{"formula": "BaAu2GaGe", "sg": "I-4m2", "case": "-1.5% biaxial strain in the (110) plane", "xc": "SevenNet-0 (machine-learned potential)", "remark": "without LO-TO splitting", "highest Γ-point phonon frequency [1/cm]": 148}
{"formula": "TaIr2", "sg": "P2/m", "xc": "BEEF-vdW", "theoretical band gap Eg [eV]": 0.00}
{"formula": "YAgZnAl2", "sg": "I4mm", "xc": "HSE06", "N(E) within ~0.2 eV of EF [states/eV per atom]": 0.348, "Voigt–Reuss–Hill shear modulus [GPa]": 37.38, "Hill-averaged Young's modulus [GPa]": 97.81, "c11 [GPa]": 123.7, "c12 [GPa]": 53.33, "c13 [GPa]": 74.96}
{"formula": "A15 Ti3Pt", "xc": "MS2", "E_form [eV atom⁻¹]": -0.64}
{"formula": "AgAlSeTe", "sg": "I212121", "xc": "PBEsol", "volume [Å³/atom]": 26.9}
{"formula": "BaAl2S4", "sg": "I422", "xc": "optB88-vdW", "theoretical min. direct gap [eV]": 3.850, "measured": "BaAl2S4 (cubic, Pa-3): band gap = 4.1 eV"}
{"formula": "In2Ga3BAs6", "sg": "Pmm2", "xc": "PET-OMat-S (machine-learned potential)", "remark": "without LO-TO splitting", "highest Γ-point phonon frequency [1/cm]": 524}
{"formula": "Zn4SSe2Te", "sg": "Amm2", "xc": "PET-OMAD-S (machine-learned potential)", "bulk modulus B [GPa]": 60}
{"formula": "Heusler Co2FeSi", "case": "(001) biaxial strain, ε = +0.75%", "xc": "r²SCAN+SOC", "N(E) within ~0.2 eV of EF [states/eV per atom]": 0.198, "maximum atom-resolved spin moment [μB]": 3.094, "magnitude of the largest atomic orbital magnetic moment [μB]": 0.038, "measured": "unstrained Co2FeSi (L2_1 full Heusler, Fm-3m): ordered moment = 2.6 μB (for Fe, 300 K, XMCD at L2)"}
{"formula": "Cu2HgSiSe4", "sg": "I-42m", "xc": "PET-OMAD-S (machine-learned potential)", "volume [Å³/atom]": 22.0}
{"formula": "ordered Pd3In1.5Ga0.5Ti", "sg": "Cmmm", "xc": "r2SCAN", "E_form [eV atom⁻¹]": -0.61}
{"formula": "MgCdHgMnO4", "sg": "Cm", "xc": "PBEsol", "remark": "not the ground state", "N(E) within ~0.2 eV of EF [states/eV per atom]": 0.292, "spin polarisation of the electronic states near the Fermi level [%]": 57.94, "maximum atom-resolved spin moment [μB]": 3.469}
{"formula": "ZrPtPd2", "sg": "Cmcm", "xc": "rSCAN", "remark": "doubtful: it includes the strain energy of another functional's geometry", "E_form [eV atom⁻¹]": -0.95}
{"formula": "layered LiNbO2", "case": "(10-10) biaxial strain, ε = +1%", "xc": "PET-OMat-S+D3(BJ) (machine-learned potential)", "volume [Å³/atom]": 9.7, "measured": "unstrained LiNbO2 (P63/mmc): volume = 9.66 Å³/atom (diffraction)"}
{"formula": "Na2LaYTe4", "sg": "P2/m", "xc": "PBEsol", "E_form [eV atom⁻¹]": -1.34}
{"formula": "Na2ThAu2Se4", "sg": "C2/m", "xc": "HSE06", "me* [m₀]": 0.23}
{"formula": "NiAl", "sg": "P2_13", "xc": "PBEsol", "minimum optical phonon frequency ω_min at the Γ point (imaginary modes negative) [1/cm]": 159.7}
{"formula": "K5NaO2Po", "sg": "P4/mmm", "xc": "r2SCAN", "volume [Å³/atom]": 32.0}
{"formula": "Ga4BP5", "sg": "I-4m2", "xc": "PBEsol", "remark": "without LO-TO splitting", "highest Γ-point phonon frequency [1/cm]": 628}
{"formula": "TaRhSn", "sg": "F-43m", "xc": "PET-OMAD-S (machine-learned potential)", "remark": "without LO-TO splitting", "highest Γ-point phonon frequency [1/cm]": 229}
{"formula": "Na2PtSe2", "sg": "Cmc2_1", "xc": "r2SCAN", "a-axis lattice constant [Å]": 3.709, "b-axis lattice constant [Å]": 10.75, "lattice constant c [Å]": 11.31, "density [g/cc]": 5.880, "mean nearest-neighbor separation [Å]": 2.674, "Pt–neighbour distance averaged over the 4 closest atoms [Å]": 2.482}
{"formula": "ordered Sc4ZrZn0.5Hg0.5", "sg": "I4/mmm", "case": "uniaxial strain ∥ [110]: +2%", "xc": "r2SCAN", "N(E) within ~0.4 eV of EF [states/eV per atom]": 1.291, "energy relative to the unstrained structure [meV atom⁻¹]": 1.763, "uniaxial normal stress (compression negative) [GPa]": 1.337}
{"formula": "RbAlC2O6", "sg": "R-3", "xc": "PBEsol", "volume [Å³/atom]": 12.2}
{"formula": "Hf2PtNiGe2", "sg": "R3m", "xc": "MACE-MPA-0 (machine-learned potential)", "remark": "without LO-TO splitting", "highest Γ-point phonon frequency [1/cm]": 224}
{"formula": "ordered Mg0.6Zn0.4S0.8Te0.2", "sg": "P1", "xc": "B3LYP", "theoretical band gap Eg [eV]": 3.87}
{"formula": "ordered W0.375Mo0.625", "sg": "C2", "xc": "HSE06", "theoretical band gap Eg [eV]": 0.00}
{"formula": "B2NP", "sg": "P-4m2", "case": "at 4 GPa", "xc": "PET-OMAD-S (machine-learned potential)", "remark": "without LO-TO splitting", "highest Γ-point phonon frequency [1/cm]": 917}
{"formula": "YGe", "sg": "P21/m", "xc": "HSE12", "volume [Å³/atom]": 22.6}
{"formula": "BeAl2Te3Se", "sg": "P1", "case": "uniaxial strain ∥ [100]: +3%", "xc": "PBEsol", "static dielectric constant κ": 10.2}
{"formula": "Cs2KAlCl6", "sg": "Fm-3m", "xc": "r2SCAN", "Poisson's ratio (Hill)": 0.281, "polycrystalline P-wave velocity [km/s]": 3.511, "polycrystalline transverse sound velocity [km/s]": 1.936, "Debye temperature (elastic) [K]": 206.6}
{"formula": "ordered PbS0.5Se0.25Te0.25", "sg": "P4mm", "case": "uniaxial strain ∥ [100]: +3%", "xc": "HISS+SOC", "remark": "doubtful: the gap is so narrow that the bands may be crossed or inverted", "theoretical min. direct gap [eV]": 0.521}
{"formula": "SrMg2N2", "sg": "P-3m1", "xc": "PBEsol", "volume [Å³/atom]": 14.3}